Simulation summary

| crystal | symmetry | system | functional | mean atomic volume [Å^3/atom] | experiment |
|---|---|---|---|---|---|
| rock salt strontium oxide | Fm-3m, cubic | uniaxial strain ∥ [111]: -1.6% | r2SCAN meta-GGA | 17.0 | unstrained SrO (Fm-3m): volume = 17.01 Å³/atom (diffraction) |